Computed values

Crystal	Symmetry	Case	Functional	Result	measured
thallium mercury chloride TlHgCl3	Pnma	-	DFT-PBEsol	enthalpy of formation -0.82 eV/atom	-
BIBO (BiB3O6)	-	-	SCAN, Reuss's bound, as under hydrostatic pressure	bulk elastic modulus 29 GPa	bulk modulus = 38 GPa (high-pressure powder XRD)
zinc arsenide Zn3As2	P4_2/nmc	r2SCAN-optimized structure	LC-ωPBE	calculated band-gap energy 4.60 eV	Zn3As2 (I41/acd): band gap = 1.0 eV
Mn5Si3-type Zr5Si3	P6_3/mcm	-	HSEsol	lattice parameter a 7.925 Å; length of lattice vector c 5.507 Å	a = 7.886, c = 5.558 Å (Mn5Si3 type)
cadmium chloride CdCl2	R-3m	-	DFT-r2SCAN	enthalpy of formation -1.37 eV/atom	formation enthalpy = -391.5 kJ/mol (298 K)
AlB2-type VB2	P6/mmm	-	optB88-vdW	volume per atom 7.9 Å³ per atom	volume = 7.82 Å³/atom (diffraction)
Ruddlesden-Popper Sr2TiO4	I4/mmm	-	PBE+D3	maximum Gamma-point phonon wavenumber with the LO-TO correction 718 cm-1	-
cerium osmium phosphide CeOs4P12	Im-3	-	LAK	enthalpy of formation -0.62 eV/atom	-
rock-salt YbSe	Fm-3m	-	vdW-DF2	enthalpy of formation -1.93 eV/atom	formation enthalpy = -443.9 kJ/mol (298 K)
yellow-phase CsSnI3	-	structure from r2SCAN with the rVV10 vdW correction	G₀W₀@HSE06	calculated smallest direct band-gap energy Eg,dir 3.57 eV	-
hexagonal close-packed Tc	-	r2SCAN-optimized structure	RPA	bulk elastic modulus 310 GPa	bulk modulus = 281 GPa (hcp, polycrystal, 298 K)
KAg2PS4	I-42m	-	r2SCAN0	volume per atom 22.7 Å³ per atom	volume = 22.56 Å³/atom (diffraction)
AuCl3	P21/c	-	r2SCAN0	lattice parameter a 6.779 Å; cell parameter along the b axis 11.140 Å; length of lattice vector c 6.589 Å; ∠(a, c) 113.98 deg	a = 6.57, b = 11.04, c = 6.44 Å (X-ray cell quoted from Acta Cryst. 11, on the paper's own axes)
tetragonal zircon BiVO4	I41/amd	-	B3LYP	enthalpy of formation -2.12 eV/atom	-
rubidium indium sulfide RbInS2	C2/c	-	optB86b-vdW	lattice parameter a 11.100 Å; cell parameter along the b axis 11.101 Å; length of lattice vector c 15.648 Å; ∠(a, c) 100.24 deg	a = 11.065, b = 11.064, c = 15.58 Å (single crystal, 153 K, single-crystal X-ray diffraction, on the paper's own axes)
Ru-Sn compound Ru3Sn7	Im-3m	-	optB88-vdW	enthalpy of formation -0.16 eV/atom	-